DFT results

## Mg$_{6}$AgIn$_{3}$ (space group P2$_{1}$/m, monoclinic), (100) surface
r2SCAN meta-GGA results
E$_{surf}$: 0.71 J/m²

## VNi4Ge (space group C2/m), (110) surface
r2SCAN meta-GGA results
E$_{surf}$: 2.23 J/m²

## hexagonal Ni$_{2}$In
r2SCAN meta-GGA results
enthalpy of formation: 0.00 eV/atom

## Sr$_{2}$PaF$_{11}$ (space group Ibam, orthorhombic)
r2SCAN meta-GGA results
mean atomic volume: 19.1 Å3/atom

## Sc$_{2}$TeO$_{6}$ (space group P321, trigonal)
r2SCAN+D4 results
mean atomic volume: 11.8 Å3/atom

## MnGe$_{2}$ (space group I4/mcm, tetragonal), (101) surface
r2SCAN meta-GGA results
r2SCAN molecular adsorption energy of H$_{2}$O: -0.50 eV

## NaCrSi2O6 (space group C2/c), (11-1) surface
r2SCAN+U results
E$_{surf}$: 1.30 J/m²

## FeGe3S8F48 (space group C2/m)
r2SCAN+rVV10 results
calculated energy band gap: 1.09 eV

## InVO4 (space group P-1), no spin
r2SCAN+rVV10 results
mean atomic volume: 10.9 Å3/atom
lab value: InVO4 (Cmcm): volume = 13.53 Å³/atom (diffraction)

## Ba$_{8}$MgNi$_{7}$F$_{32}$ (space group P1, triclinic)
r2SCAN+U results
shear elastic modulus: 31 GPa
elastic modulus: 80 GPa

## Zr$_{4}$PtCu (space group I422, tetragonal)
DFT (PBEsol) results
ρ: 9.07 g/cm³
energy above the lowest-energy combination of other phases: -8 meV atom⁻¹
electronic density of states at the Fermi level N(E$_{F}$): 0.93 per eV per atom

## KBiP₂S₆(101) slab (space group P2₁, No. 4)
r2SCAN meta-GGA results
E$_{surf}$: 0.17 J/m²

## CdBe4Te5 (space group I-4m2)
HSE06+D3 results
enthalpy of formation: -0.42 eV/atom

## fcc In
r2SCAN+rVV10 results
magnetic moment per atom: 0.00 μB/atom

## SrAs$_{2}$O$_{6}$ (space group P$\bar{3}$1m, trigonal)
r2SCAN+rVV10, averaged at 300 K results
average hole effective mass: 6.28 m0

## Y2Zr2N3 (space group C2/m)
r2SCAN meta-GGA results
enthalpy of formation: -1.68 eV/atom